With RPBE, we obtain for hcp Pd a calculated Eg of 0.00 eV. In experiments on Pd (phase not stated), the band gap is 0 eV (a metal, no gap). With PBE0@PBE, we obtain for willemite-II Si₃N₄ (under uniaxial strain of +1% in the [001] direction) a calculated Eg of 6.20 eV. When unstrained Si3N4 (amorphous) is measured, the band gap is 5.0 eV (approximate value). With LDA, we obtain for 1T-TiSe₂ (space group No. 164) a calculated Eg of 0.00 eV. Experimentally, it has a band gap of 0.08 eV (1T, normal (undistorted) phase, single crystal, ARPES). With PBEsol, we obtain for monoclinic BaPbN₂C₂S₂Cl₂ (space group No. 6) a calculated Eg of 2.77 eV. With LDA, we obtain for rhombohedral Al₂NP (space group No. 160) (under uniaxial strain of +1% in the [1-100] direction) a calculated Eg of 0.00 eV. With HSE06@PBE, we obtain for hexagonal CdS (space group No. 186) (sheared by +3.6% between the [11-20] and [1-100] axes) a calculated Eg of 1.86 eV. In the lab, unstrained CdS (sphalerite, F-43m) shows a band gap of 2.4 eV. Calculations on trigonal CdMgSSe (space group No. 156) with PBE+D4 yield a calculated Eg of 1.20 eV. Calculations on Ba4OBr6 (space group P63mc) (-1.5% uniaxial strain along [0001]) with PBEsol yield a calculated Eg of 4.30 eV. Calculations on tetragonal SrAg₂Si₂ (space group No. 139) (+3% biaxial strain in (001), no Poisson relaxation) with RPBE yield a calculated Eg of 0.00 eV. With LDA, we obtain for monoclinic Zn₄AlVO₈ (space group No. 10) a calculated Eg of 0.56 eV. With LDA, we obtain for rhombohedral Ba₂BiSbO₆ (space group No. 148) ((10-10) biaxial strain, ε = -0.8%) a calculated Eg of 1.75 eV. Calculations on a two-dimensional structure of In₆Se₅S with HSE06@PBE yield a calculated Eg of 2.46 eV. Calculations on Ca2RuO4 (space group Cmce) (+1% biaxial strain in the (001) plane) with r2SCAN yield a calculated Eg of 0.00 eV. With HSE06@PBE, we obtain for rhombohedral MoSTe (space group No. 160) ((0001) biaxial strain, ε = +1.2%) a calculated Eg of 0.70 eV. With MS2, we obtain for orthorhombic PbGe₉ (space group No. 44) a calculated Eg of 0.00 eV. Calculations on trigonal HfTiNbN₃ (space group No. 164) (under uniaxial strain of -1.5% in the [0001] direction) with PBEsol yield a calculated Eg of 0.00 eV. Calculations on tetragonal Fe₂CoPd (space group No. 99) (cell parameters taken from Fe₂CoNi) with revTPSS yield a calculated Eg of 0.00 eV. With PBE+D3, we obtain for berlinite-type GaPO₄ ((0001) biaxial strain, ε = +3.6%) a calculated Eg of 4.76 eV. Experimentally, unstrained GaPO4 (P3121) has a band gap of 7.1 eV. With SCAN, we obtain for rhombohedral GaAlO₃ (space group No. 160) a calculated Eg of 3.76 eV. In experiments on GaAlO3 (alloy, R-3c), the band gap is 6.45 eV (film, XPS energy-loss onset). Calculations on orthorhombic ZrTiSi₂ (space group No. 59) (cell parameters taken from ZrTiGe₂) with rSCAN yield a calculated Eg of 0.00 eV. Calculations on monoclinic Mg₃ZnCd₂S₃Se₃ (space group No. 8) with PBE yield a calculated Eg of 1.65 eV. With HSE06, we obtain for cubic Cs₂TlFeF₆ (space group No. 225) a calculated Eg of 3.52 eV. With HSEsol, we obtain for tetragonal ScTaO₄ (space group No. 115) (cell parameters taken from YTaO₄) a calculated Eg of 4.00 eV. With r2SCAN, we obtain for trigonal Ge₂SiC (space group No. 156) (pressure: 1.5 GPa) a calculated Eg of 0.00 eV. With HSE06, we obtain for CsCl-type CsAu a calculated Eg of 1.29 eV. Experimentally, it has an optical gap of 2.6 eV (optical absorption). Calculations on tetragonal Pb₂SnTiO₆ (space group No. 99) (under uniaxial strain of -3% in the [100] direction, other dimensions fixed) with GLLB-SC yield a calculated Eg of 3.87 eV. With PBEsol+D3(BJ), we obtain for cubic AlN (space group No. 216) (under uniaxial strain of +1.5% in the [111] direction, other dimensions fixed) a calculated Eg of 3.13 eV. Measurements on unstrained AlN (zincblende, F-43m) find a band gap of 5.4 eV (298 K). With r2SCAN, we obtain for monoclinic Nb₂TiVO₈ (space group No. 8) (under uniaxial strain of +1.5% in the [001] direction) a calculated Eg of 0.00 eV. With LDA, we obtain for rhombohedral MgZn₇O₈ (space group No. 160) (-1.5% biaxial strain in (10-10), no Poisson relaxation) a calculated Eg of 0.71 eV. Calculations on tetragonal SnSiO₄ (space group No. 109) with PBE0@PBE yield a calculated Eg of 5.02 eV. Calculations on orthorhombic BaTiO₃ (space group No. 38) ((010) biaxial strain, ε = +2%) with HSE06 yield a calculated Eg of 3.65 eV. Measurements on BaTiO3 (P4mm) find a band gap of 3.3 eV (n-type). With HSE03, we obtain for Sn2SSe (space group Amm2) (on the lattice of Pb2SSe) a calculated Eg of 0.94 eV.